Simulation summary

We ran PET-OMat-S (machine-learned potential) on TiTa8AlC6 (space group P-6m2, No. 187) and found that its shear modulus (Hill average) is 114.1 GPa, its Young's modulus (Hill average) is 293.0 GPa, its elastic constant C11 is 410.6 GPa, its elastic constant C12 is 150.3 GPa, its elastic constant C13 is 134.4 GPa and its elastic constant C33 is 378.6 GPa. We ran PET-MAD-S 1.6 (machine-learned potential) on bct tin (space group I4/mmm, No. 139) and found that its volume is 27 Å³/atom. When Sn (I4/mmm) is measured, the volume is 29.51 Å³/atom (diffraction). When LaBiFe2O6 (space group R32, No. 155) is calculated with DFT (PBE), the density of states within about 0.2 eV of the Fermi level is 0.523 states/eV per atom, the spin polarisation near the Fermi level is -52.77 % and the largest spin moment on one atom is 2.807 μB. We ran PBE+D3(BJ) on VMoSe3S (space group P3m1, No. 156) (under an applied pressure of 1 GPa) and found that its volume is 18 Å³/atom. When Y3AlN4 (space group P3m1, No. 156) is calculated with AM05, the computed smallest direct gap is 2.091 eV. We ran GW (G0W0@PBE) on ZrSiC2 (space group P63mc, No. 186) and found that its computed smallest direct gap is 1.170 eV. When BaCaHf2O6 (space group Pm) (+2.25% uniaxial strain along [010], other dimensions held) is calculated with HSE06@PBE, the computed smallest direct gap is 5.563 eV. When rock-salt titanium nitride (space group Fm-3m, No. 225) (-2% uniaxial strain parallel to [001]) is calculated with PET-OMat-S (machine-learned potential) (remark: without LO-TO splitting), the top optical phonon is 542 cm-1. When TlAlSSe (space group R3m, No. 160) (+0.75% (0001) biaxial strain) is calculated with r2SCAN meta-GGA, the energy relative to the unstrained cell is 0.881 meV/atom and the mean in-plane stress, positive in tension is 0.908 GPa. When Li2NiIn (space group F-43m, No. 216) is calculated with PW91, the volume is 15 Å³/atom. When Na2Be2O3 (space group P21/c) (+3.38% shear strain between [001] and [010]) is calculated with CHGNet 0.3.0 (machine-learned potential) (remark: without LO-TO splitting), the top optical phonon is 840 cm-1. We ran MS2 on scandia (space group R-3c, No. 167) and found that its computed band gap is 4.6 eV. In the lab, Sc2O3 (cubic, Ia-3) shows a band gap of 6.0 eV.